DFT results

rhodium palladium arsenide RhPdAs (P-62m), (10-10)-oriented surface, t_film = 16.7 Å by HSE06 hybrid DFT → computed band gap 0.00 eV
Ge6SnSe8 (R-3), free-standing 2D crystal, 1L by HSE06 hybrid DFT → computed band gap 1.37 eV
Mg6STe3Se2 (C2/m) by HSE06 hybrid DFT → computed band gap 1.71 eV
Cd5Se3Te2(100) surface (I-4m2), t_film = 8.8 Å by DFT-LDA → computed band gap 1.15 eV [measured: CdSe0.6Te0.4 (hexagonal, P63mc): band gap = 1.55 eV (film, optical absorption)]